formula & space group & system & theory & remark & result & experimental value \\
\hline
orthorhombic KCN & #59 & - & DFT-PBE & - & enthalpy of formation -0.3 eV per atom & KCN (Fm-3m): formation enthalpy = -113 kJ/mol (298 K) \\
MnI$_{2}$ & #164 & - & optB86b-vdW & - & Mn spin moment 4.39 μ_B & ordered moment = 4.6 μB (trigonal, for Mn, 1.3 K) \\
hexagonal ReB$_{2}$ & - & - & HSE06+D3 & - & bulk modulus 388 GPa & bulk modulus = 334 GPa \\
Heusler Ru2HfSn & Fm-3m & - & OFR2 & - & lattice constant a 6.376 Å & - \\
orthorhombic Co$_{2}$Si & - & - & rev-vdW-DF2 & - & enthalpy of formation -0.4 eV per atom & formation enthalpy = -115 kJ/mol, or -0.399 eV/atom (298 K) \\
kyawthuite (BiSbO$_{4}$) & - & - & r2SCAN+D3 & without LO-TO splitting & top zone-centre optical mode 779 cm⁻¹ & highest zone-centre phonon = 783 cm⁻¹ (powder, Raman) \\
Y$_{3}$Fe$_{5}$O$_{12}$ & #230 & - & PBE0 & of the electrons alone, at long wavelengths & n 2.14; birefringence magnitude 0.000 & refractive index = 2.22 (single crystal, at 1153 nm) \\
gamma-CsPbI$_{3}$ & #62 & structure from r2SCAN with the rVV10 vdW correction & G0W0 from r2SCAN & - & computed bandgap energy 3.0 eV & - \\
scheelite LiGdF$_{4}$ & - & - & DFT-PBE & of the electrons alone, at long wavelengths & n 1.55; birefringence magnitude 0.0452 & - \\
Cr$_{3}$Ir & #223 & - & rev-vdW-DF2 & - & Cr spin moment 0.82 μ_B & - \\
α-VIr & #65 & - & MS2 & in its own antiferromagnetic order & total magnetic moment per atom 0.0 Bohr magnetons per atom & - \\
Ba$_{4}$B$_{11}$O$_{20}$F & #36 & - & rVV10 & - & lattice constant a 18.953 Å; lattice parameter b 10.753 Å; lattice parameter c 8.666 Å & a = 18.811, b = 10.715, c = 8.603 Å (296 K, diffraction, on the paper's own axes) \\
Na$_{2}$Ti$_{6}$O$_{13}$ & #12 & - & B3LYP & - & V/N 12 Å3/atom & volume = 12.20 Å³/atom (diffraction) \\
Mo2S3 & P21/m & - & PBE+D3 & - & V/N 16 Å3/atom & volume = 16.48 Å³/atom (diffraction) \\
1T-ZrSe$_{2}$ & #164 & - & DFT-HSE06 & - & computed lowest direct bandgap 1.88 eV & smallest direct gap = 1.61 eV \\
cubic perovskite BaIrO$_{3}$ & - & - & rVV10 & - & Ir spin moment 0.00 μ_B & - \\
CaC$_{2}$ & #139 & - & DFT-HSE06 & - & computed bandgap energy 2.6 eV & - \\
HoMnO3 & P63cm & - & LAK & - & lattice constant a 6.150 Å; lattice parameter c 11.508 Å & a = 6.134, c = 11.406 Å (hexagonal, polycrystal, 298 K, X-ray diffraction) \\
Au & Fm-3m & - & revPBE & - & bulk modulus 126 GPa & bulk modulus = 171 GPa (fcc, 298 K, from elastic constants) \\
Li2B4O7 & I41cd & - & DFT-r2SCAN & - & energy required to separate the solid into free neutral atoms 6.23 eV per atom & - \\
Zn$_{3}$P$_{2}$S$_{8}$ & #118 & based on the r2SCAN crystal structure & DD-r2SCANH with spin-orbit coupling & - & computed bandgap energy 4.0 eV & band gap = 3.12 eV (optical) \\
defect chalcopyrite CdIn2Te4 & I-4 & - & B3LYP & - & V/N 39 Å3/atom & volume = 34.10 Å³/atom (diffraction) \\
brucite Mg(OH)$_{2}$ & - & - & DFT-PBE & - & single-crystal elastic constant C33 35.4 GPa; single-crystal elastic constant C44 18.4 GPa; single-crystal elastic constant C66 52.8 GPa & C33 = 46.3 GPa (brucite, trigonal, single crystal, 300 K, Brillouin scattering), C44 = 21.7 GPa (brucite, trigonal, single crystal, 300 K, Brillouin scattering) \\
K$_{2}$SiO$_{3}$ & #14 & - & PET-OMATPES (a learned potential that was trained on r2SCAN), at its own relaxed structure and not DFT's & - & V/N 17 Å3/atom & volume = 16.80 Å³/atom (diffraction) \\